Formula & Symmetry & Method & Remark & Formation energy [eV/atom] & lab value \\
\hline
CrB-type WB & - & DFT-PBE & - & -0.36 & WB (α, tetragonal Bg α-MoB-type, I41/amd): formation enthalpy = -63 kJ/mol (298 K) \\
Ge$_2$BiSbTe$_5$ & Cm, no. 8 & DFT-PBE & - & -0.09 & - \\
In8Te2Se3S3 & P3m1 & DFT (LDA) & - & -0.48 & - \\
ordered Ta$_{0.5}$Nb$_{0.5}$N & Pmm2, no. 25 & PW91 & doubtful: it includes the strain energy of another functional's geometry & -1.20 & - \\
In3GaPAs2Sb & Pm & DFT-r2SCAN & doubtful: it includes the strain energy of another functional's geometry & -0.33 & - \\
YAg2 & I4/mmm & PW91 & doubtful: it includes the strain energy of another functional's geometry & -0.30 & formation enthalpy = -79.8 kJ/mol (high-temperature direct synthesis calorimetry) \\
ordered Cd$_{0.5}$Hg$_{0.5}$Te & R3m, no. 160 & PET-OMAD-S (machine-learned potential) & - & -0.25 & - \\
Ag$_4$Pb$_2$HfSnSe$_8$ & C2, no. 5 & DFT-PBE & - & -0.42 & - \\
SrPbTi2O6 & Fm-3m & DFT-PBE & - & -2.73 & - \\
delta-AuSn & P63/mmc & DFT-PBE & - & -0.19 & formation enthalpy = -30.5 kJ/mol (hexagonal, 298 K) \\
NbMnB$_2$ & Amm2, no. 38 & DFT-PBE & - & -0.55 & - \\
ScInO$_3$ & R32, no. 155 & SevenNet-l3i5+D3(BJ) (machine-learned potential) & - & -2.61 & - \\
SbGaSe2Te & R3m & PBE+D3(BJ) & - & -0.30 & - \\
CoNiGeSi & P2$_1$/m, no. 11 & DFT-PBEsol & - & -0.47 & - \\
Ca$_{12}$BiP$_2$Sb$_3$O$_3$ & Fmm2, no. 42 & SevenNet-0+D3(BJ) (machine-learned potential) & - & -1.71 & - \\
ordered Hf$_{0.5}$Zr$_{0.5}$H$_2$ & Imma, no. 74 & DFT-PBE & doubtful: it includes the strain energy of another functional's geometry & -0.53 & - \\
CrTiHfN$_3$ & Imm2, no. 44 & vdW-DF-cx & doubtful: it includes the strain energy of another functional's geometry & -1.51 & - \\
ordered Zr$_{0.5}$Ti$_{0.5}$O$_2$ & Pmc2$_1$, no. 26 & DFT-PBE & - & -3.18 & ZrTiO4 (Pbcn): formation enthalpy = -2024.1 kJ/mol (298 K) \\
Sn$_3$Ge$_3$Se$_2$STe$_3$ & Cm, no. 8 & DFT-PBE & doubtful: it includes the strain energy of another functional's geometry & -0.23 & - \\
Sc$_2$AlN$_3$ & C2/m, no. 12 & MACE-MPA-0 (machine-learned potential) & - & -1.65 & - \\
WVO$_4$ & Pmn2$_1$, no. 31 & DFT-PBEsol & - & -2.23 & - \\
SnPb$_3$O$_4$ & I4mm, no. 107 & r²SCAN+rVV10 & - & -1.33 & - \\
cubic BaF$_2$ & Fm-3m, no. 225 & WC & - & -4.06 & formation enthalpy = -1207.6 kJ/mol (298 K) \\
La$_4$Sn$_3$ & I-43d, no. 220 & WC & - & -0.79 & - \\
ordered Sn$_{0.125}$Si$_{0.875}$C & Cm, no. 8 & DFT-r2SCAN & - & -0.16 & - \\
M'-LuTaO$_4$ & - & SevenNet-l3i5 (machine-learned potential) & - & -3.29 & - \\
rock-salt HfN & Fm-3m & RPBE & doubtful: it includes the strain energy of another functional's geometry & -1.70 & formation enthalpy = -368.84 kJ/mol, or -1.9114 eV/atom (298 K) \\
Pd$_6$Si$_2$Ge & P-6, no. 174 & PET-OMAD-S (machine-learned potential) & - & -0.72 & - \\
In$_2$GaAl$_3$P$_6$ & Cm, no. 8 & DFT-PBE & - & -0.44 & - \\
cubic SrF2 & Fm-3m & WC & - & -4.10 & formation enthalpy = -1218 kJ/mol, or -4.208 eV/atom (298 K) \\
PdPt$_3$Ge$_4$ & Pm, no. 6 & SevenNet-0 (machine-learned potential) & - & -0.49 & - \\
Fe6AlInC2 & Fm-3m & SevenNet-l3i5 (machine-learned potential) & - & -0.12 & - \\